{"compound": "Ba₂Zn₁₅Ga₂ intermetallic", "space_group": "R3̄m", "method": "r2SCAN", "V/N [Å3/atom]": 17.6}
{"compound": "dysprosium hafnium fluoride DyHfF₇", "space_group": "P2₁", "method": "r2SCAN", "V/N [Å3/atom]": 15.3}
{"compound": "ordered Cs₀.₅Na₀.₅PbI₃", "space_group": "R3", "method": "r2SCAN+rVV10", "V/N [Å3/atom]": 45.2}
{"compound": "CrPd₂Au₆ intermetallic", "space_group": "C2/m", "method": "r2SCAN", "V/N [Å3/atom]": 16.6}
{"compound": "lanthanum rhodium tin boride LaRh₃SnB", "space_group": "Cmcm", "method": "r2SCAN", "V/N [Å3/atom]": 18.5}
{"compound": "Co₂Pd₂Pt intermetallic", "space_group": "Immm", "method": "r2SCAN", "V/N [Å3/atom]": 13.7}
{"compound": "thorium plutonium phosphide Th₂PuP₃", "space_group": "Immm", "method": "r2SCAN", "V/N [Å3/atom]": 24.9}
{"compound": "potassium silver thorium telluride K₂Ag₂ThTe₄", "space_group": "C2/m", "method": "r2SCAN+rVV10", "V/N [Å3/atom]": 32.3}
{"compound": "C₈H₂₀NiO₄P₂S₄", "space_group": "P2₁/c", "method": "r2SCAN+rVV10", "V/N [Å3/atom]": 10.7}
{"compound": "manganese tin chloride Mn₃Sn₅Cl₁₆", "space_group": "P1", "method": "r2SCAN+U+rVV10", "V/N [Å3/atom]": 28.6}
{"compound": "rubidium uranium titanium telluride RbUTiTe₅", "space_group": "Pmma", "method": "r2SCAN+rVV10", "V/N [Å3/atom]": 32.7}
{"compound": "AsLa₇S₅", "space_group": "Cmcm", "method": "r2SCAN+rVV10", "V/N [Å3/atom]": 26.5}
{"compound": "strontium platinum zinc arsenide Sr₂Pt₃ZnAs₄", "space_group": "P4̄m2", "method": "r2SCAN", "V/N [Å3/atom]": 20.1}
{"compound": "sodium calcium gallium chloride NaCa₂GaCl₆", "space_group": "R3", "method": "r2SCAN+rVV10", "V/N [Å3/atom]": 27.0}
{"compound": "PbGdCuSe3", "space_group": "Cmcm", "method": "r2SCAN+rVV10", "V/N [Å3/atom]": 24.2}
{"compound": "Ag₂F₂O₆Se₂Zr", "space_group": "Cmce", "method": "r2SCAN", "V/N [Å3/atom]": 14.1, "lab value": "volume = 13.97 Å³/atom (293 K, diffraction)"}
{"compound": "lithium hafnium iodide Li₂HfI₆", "space_group": "R3̄", "method": "r2SCAN+rVV10", "V/N [Å3/atom]": 33.8}
{"compound": "Ni₄Au₃ intermetallic", "space_group": "I4/mmm", "method": "r2SCAN", "V/N [Å3/atom]": 13.6}
{"compound": "N₂SSe₂Y₄", "space_group": "C2/m", "method": "r2SCAN", "V/N [Å3/atom]": 22.3}
{"compound": "CuPdPuO6", "space_group": "P-1", "method": "r2SCAN+U", "V/N [Å3/atom]": 11.9}
{"compound": "bismuth scandium selenide BiSc₆Se₃", "space_group": "P2₁/m", "method": "r2SCAN", "V/N [Å3/atom]": 22.7}
{"compound": "neodymium dysprosium sulfide NdDy₃S₆", "space_group": "P2₁/m", "method": "r2SCAN", "V/N [Å3/atom]": 23.7}
{"compound": "Ba₂PtAu₃Ga₄ intermetallic", "space_group": "P4̄m2", "method": "r2SCAN", "V/N [Å3/atom]": 22.4}
{"compound": "NiPt2Zn3", "space_group": "P4/mmm", "method": "r2SCAN", "V/N [Å3/atom]": 13.3}
{"compound": "As₂Cs₈Se", "space_group": "Immm", "method": "r2SCAN+rVV10", "V/N [Å3/atom]": 43.1}
{"compound": "Ba₂LaO₆Sb", "space_group": "Fm3̄m", "method": "r2SCAN", "V/N [Å3/atom]": 16.3}
{"compound": "scandium magnesium zirconium carbide Sc₂MgZrC", "space_group": "P4/mmm", "method": "r2SCAN", "V/N [Å3/atom]": 19.5}
{"compound": "CsRb3Se2", "space_group": "Pmc21", "method": "r2SCAN+rVV10", "V/N [Å3/atom]": 38.9}
{"compound": "NaCdIn₂ intermetallic", "space_group": "Cmcm", "method": "r2SCAN", "V/N [Å3/atom]": 25.6}
{"compound": "potassium cerium fluoride K₃CeF₇", "space_group": "Cm", "method": "r2SCAN", "V/N [Å3/atom]": 19.0}
{"compound": "Ca₅La intermetallic", "space_group": "Amm2", "method": "r2SCAN", "V/N [Å3/atom]": 42.3}
{"compound": "TiIr intermetallic", "space_group": "P4/mmm", "method": "r2SCAN", "V/N [Å3/atom]": 14.9, "lab value": "volume = 14.74 Å³/atom (diffraction)"}